| Crystal | Symmetry | Functional | Volume per atom [Å³/atom] | observed |
|---|---|---|---|---|
| TiSe | R-3m | DFT-r2SCAN | 17 | TiSe (P63/mmc): volume 17.06 Å³/atom (diffraction) |
| Be2SiC2 | P42/nmc | DFT-r2SCAN | 8 | - |
| Sn3SeS2 | Pnma | r²SCAN+rVV10 | 25 | - |
| InTa6S8 | P-3 | DFT-r2SCAN | 18 | - |
| ZnAlSbTe | P3m1 | r²SCAN+rVV10 | 29 | - |
| Nd4TaN5 | C2/m | DFT-r2SCAN | 15 | - |
| Rh2H | R-3m | DFT-r2SCAN | 10 | - |
| Hf2TiGeO8 | I-42m | DFT-r2SCAN | 10 | - |
| AgZn2AlSe4 | I-42m | DFT-r2SCAN | 24 | - |
| CaLaY2 | R-3m | DFT-r2SCAN | 36 | - |
| Be2Fe2GeSiO8 | R3 | r²SCAN+U | 11 | - |
| HfTi3TaN5 | Cm | DFT-r2SCAN | 10 | - |
| LiIr3O8 | C2/m | DFT-r2SCAN | 10 | - |
| ScSi3C3 | C2/m | DFT-r2SCAN | 12 | - |
| KBaBi2O6 | Fm-3m | DFT-r2SCAN | 16 | - |
| NaPt2Cd3 | P6/mmm | DFT-r2SCAN | 21 | - |
| Sc6Fe16Ga7Si | Fm-3m | DFT-r2SCAN | 15 | - |
| Ag2Mg5Cd3I18 | P321 | r²SCAN+rVV10 | 35 | - |
| YIrSeS2 | Pnma | HSE06+D3 | 18 | - |
| CuNbW2Te6 | Cmc21 | DFT-r2SCAN | 25 | - |
| Hf11Fe25Ge12 | P4/mmm | DFT-r2SCAN | 13 | - |
| Li5Be2B2 | P-3m1 | DFT-r2SCAN | 10 | - |
| B3 BeTe | - | DFT-HSE06 | 22 | - |
| Cd2Re2O7 | Fd-3m | DFT-r2SCAN | 12 | volume 12.13 Å³/atom (diffraction) |